Calculated properties

According to DFT (LDA), Sr₃Fe₂O₄Cl₂ (I4/mmm) has a magnetic moment of 0.61 μB per atom. At the rVV10 level, C₁₂H₁₄Ru (P2₁2₁2₁) (pressure: 3 GPa) shows a volume of 7.4 Å³ per atom. As measured, C12H14Ru (P212121) at ambient pressure has a volume of 8.68 Å³/atom (100 K, diffraction). At the rev-vdW-DF2 level, Sn8TeS7 (Cm) shows a formation energy of -0.54 eV per atom. At the DFT (r2SCAN) level, intermetallic AgAu₅In₂ (Pmm2) shows a volume of 18.4 Å³ per atom.